According to r2SCAN+D3(BJ), a freestanding sheet of rhombohedral HfTe₂ (hafnium telluride) (space group R3̄m, no. 166) (3-layer slab) has a workfunction of 4.82 eV.
At the DD-r2SCANH level, monoclinic Cd₂Mn₃O₈ (cadmium manganese oxide) (space group C2/m, no. 12) (remark: not the ground state) shows a calculated maximum gap around the Fermi energy of 3.062 eV, a calculated energy of the lowest unoccupied state relative to the highest occupied state of 3.062 eV and a highest spin magnetic moment among all atomic sites of 2.988 Bohr magnetons.
At the HSE level, the (100) monoclinic Ca-Cu-Sn compound Ca₂Cu₂Sn surface (space group C2/c, no. 15) (14.1 Å thin film) (remark: doubtful: it includes the strain energy of another functional's geometry) shows a surface energy σ of 0.86 J/m².
At the GGA-PBEsol level, Mo substituting for Ti (site 2 of 2) in Ti3CrC4 (space group R-3m) (1 in 12) (remark: doubtful: the cells may differ in a second way, such as a distortion that only some of them made, so their differences needn't come from the stated change) shows a DOS near E_F (about ±0.4 eV) of 0.364 states/eV per atom, a total magnetic moment per cell of 0.000 Bohr magnetons and a highest spin magnetic moment among all atomic sites of 0.000 Bohr magnetons.
According to vdW-DF3-opt2, monoclinic HfNbNiGe₂ (hafnium niobium nickel germanide) (space group C2/m, no. 12) has a DOS near E_F (about ±0.4 eV) of 0.508 states/eV per atom.
At the r2SCAN+SOC level, Y3C (space group Immm) shows a DOS near E_F (about ±0.4 eV) of 1.026 states/eV per atom.
According to r2SCAN+rVV10, Bi replacing As in triclinic Cu₃As₂O₈ (space group P1̄, no. 2) (site fraction 1/4) (remark: not the ground state) has a total magnetic moment per cell of 6 Bohr magnetons and a highest spin magnetic moment among all atomic sites of 0.736 Bohr magnetons.
At the r²SCAN level, tetragonal V-Pd-In compound VPd₆In (space group P4/mmm, no. 123) shows a lattice parameter a of 3.933 Å and a lattice constant c of 7.905 Å.
According to OFR2, a neutral Sn-on-Si antisite (site 3 of 5) in tetragonal SnSi₃ (tin silicide) (space group P4̄m2, no. 115) (supercell of 24 atoms, under tin-rich conditions) (remark: doubtful: it includes the strain energy of another functional's geometry) has a formation energy of 0.37 eV.
According to HISS+SOC, the (100) surface of BaMgBiF (space group P4/nmm) (9.3 Å film) has a calculated band-gap energy of 1.12 eV. When bulk BaMgBiF (LaOAgS-type (1111) tetragonal, P4/nmm) is measured, the band gap is 0.9 eV (powder, diffuse reflectance).
According to optB86b-vdW, a (001) thin film of CdHgTe₂ (cadmium mercury telluride) (ca. 12 Å thick, in the ordered crystal's own setting) has a VBM depth below vacuum of 4.87 eV.
According to HSE, Br replacing Te (next to 3 Sc) in trigonal Sc₂GeSb₂Te₇ (space group P3̄m1, no. 164) (site fraction 1/21) (remark: doubtful: the moment doesn't fit the electron count, so bands are partly filled on this k-mesh) has a calculated maximum gap around the Fermi energy of 0.310 eV, a calculated energy of the lowest unoccupied state relative to the highest occupied state of 0.000 eV, a total magnetic moment per cell of 0.500 Bohr magnetons and a highest spin magnetic moment among all atomic sites of 0.097 Bohr magnetons.
According to HSE, Zn replacing Al in monoclinic AlIn₃As₂Sb₂ (space group C2, no. 5) (site fraction 1/5) has a calculated maximum gap around the Fermi energy of 0.466 eV and a calculated energy of the lowest unoccupied state relative to the highest occupied state of 0.000 eV.
According to r²SCAN, the (112̄0) hexagonal AlNb₄SiC₂ surface (space group P6̄m2, no. 187) (4.7 Å thin film) has a surface energy σ of 2.50 J/m².
According to GGA-PBEsol, the (110) half-Heusler RhTiSb surface (10.7 Å thin film) has a surface energy σ of 1.78 J/m².
According to GGA-PBEsol, Pd replacing Sn in ζ′-SnAu₅ (site fraction 1/4) (remark: doubtful) has a ΔE_sub of 0.34 eV.